{"compound": "hexagonal PtAg", "space_group": "P-6m2", "method": "r²SCAN", "enthalpy of formation [eV atom⁻¹]": -0.06}
{"compound": "rhombohedral NaLi2As", "space_group": "R3m", "method": "PET-OMat-S (machine-learned potential)", "enthalpy of formation [eV atom⁻¹]": -0.57}
{"compound": "rhombohedral Ga2O3", "space_group": "R3m", "method": "RPA@r2SCAN", "enthalpy of formation [eV atom⁻¹]": -2.06, "expt.": "Ga2O3 (C2/m): formation enthalpy -1089 kJ/mol (298 K, Kubaschewski thermochemical tables)"}
{"compound": "RhNi2Mg3", "space_group": "P4/mmm", "method": "LDA", "enthalpy of formation [eV atom⁻¹]": -0.25}
{"compound": "K2MgI4", "space_group": "I4/mmm", "method": "PBEsol", "enthalpy of formation [eV atom⁻¹]": -1.41}
{"compound": "monoclinic Tl2Cu6Se3S", "space_group": "Cm", "method": "r2SCAN+SOC", "remark": "doubtful: it includes the strain energy of another functional's geometry", "enthalpy of formation [eV atom⁻¹]": -0.23}
{"compound": "TiTa2W3", "space_group": "Cmm2", "method": "PBEsol", "enthalpy of formation [eV atom⁻¹]": -0.01}
{"compound": "CsRb3TeSe", "space_group": "I212121", "method": "N12", "enthalpy of formation [eV atom⁻¹]": -0.89}
{"compound": "tetragonal ZrTiV2Si2", "space_group": "P4mm", "method": "revTPSS", "enthalpy of formation [eV atom⁻¹]": -0.78}
{"compound": "tetragonal CoCuGa2", "space_group": "I-4m2", "method": "HSE06", "enthalpy of formation [eV atom⁻¹]": 0.00}
{"compound": "rhombohedral Hf3Se5Te", "space_group": "R3", "method": "rVV10", "enthalpy of formation [eV atom⁻¹]": -1.19}
{"compound": "tetragonal Ir2InGa", "space_group": "P4/mmm", "method": "RPA@r2SCAN", "enthalpy of formation [eV atom⁻¹]": -0.32}
{"compound": "K2NiF4-type Ca2SiO4", "space_group": "I4/mmm", "method": "LAK", "enthalpy of formation [eV atom⁻¹]": -3.16, "expt.": "Ca2SiO4 (β (larnite), P21/c): formation enthalpy -2307 kJ/mol (298 K)"}
{"compound": "PtNiSi4", "space_group": "R-3m", "method": "r²SCAN", "enthalpy of formation [eV atom⁻¹]": -0.35}
{"compound": "trigonal Mo3S3Se2Te", "space_group": "P3m1", "method": "LDA", "remark": "doubtful: it includes the strain energy of another functional's geometry", "enthalpy of formation [eV atom⁻¹]": -0.56}
{"compound": "tetragonal Si13C", "space_group": "I-4m2", "method": "rVV10", "remark": "doubtful: it includes the strain energy of another functional's geometry", "enthalpy of formation [eV atom⁻¹]": 0.13}